{"formula": "Cu₂TlICl₂", "sg": "P2₁/m, monoclinic", "xc": "r²SCAN+rVV10", "mean atomic volume [Å3/atom]": 24.5}
{"formula": "Na3VO4", "sg": "I-42m", "xc": "r2SCAN", "mean atomic volume [Å3/atom]": 13.7}
{"formula": "PtSrBa", "sg": "F-43m, cubic", "xc": "PBE", "mean atomic volume [Å3/atom]": 36.4}
{"formula": "Rh₂Ba", "sg": "I4₁/amd, tetragonal", "xc": "PBEsol", "mean atomic volume [Å3/atom]": 23.4}
{"formula": "CdI2-type RhTe₂", "xc": "r2SCAN", "mean atomic volume [Å3/atom]": 24.7, "expt.": "RhTe2 (Pa-3): volume = 22.27 Å³/atom (diffraction)"}
{"formula": "MnCu₂KO₆", "sg": "R-3, rhombohedral", "xc": "r²SCAN+U", "mean atomic volume [Å3/atom]": 13.8}
{"formula": "Pt₂IrCa₃Sr₃", "sg": "P3m1, trigonal", "xc": "r2SCAN", "mean atomic volume [Å3/atom]": 30.0}
{"formula": "LiTiPtAl", "sg": "F-43m", "xc": "r²SCAN+rVV10", "mean atomic volume [Å3/atom]": 14.2}
{"formula": "ZnBaSi", "sg": "P6₃/mmc, hexagonal", "xc": "PBE", "mean atomic volume [Å3/atom]": 27.1, "expt.": "volume = 26.90 Å³/atom (diffraction)"}
{"formula": "In(OH)3", "sg": "Cc", "xc": "r2SCAN", "mean atomic volume [Å3/atom]": 8.7}
{"formula": "tetragonal BaO₂", "sg": "I4/mmm, tetragonal", "case": "non-spin-polarized", "xc": "r²SCAN+rVV10", "mean atomic volume [Å3/atom]": 16.3, "expt.": "BaO2 (I4/mmm): volume = 16.52 Å³/atom (diffraction)"}
{"formula": "TiBaLi₂S₄", "sg": "I-42m, tetragonal", "xc": "r²SCAN+rVV10", "mean atomic volume [Å3/atom]": 22.7}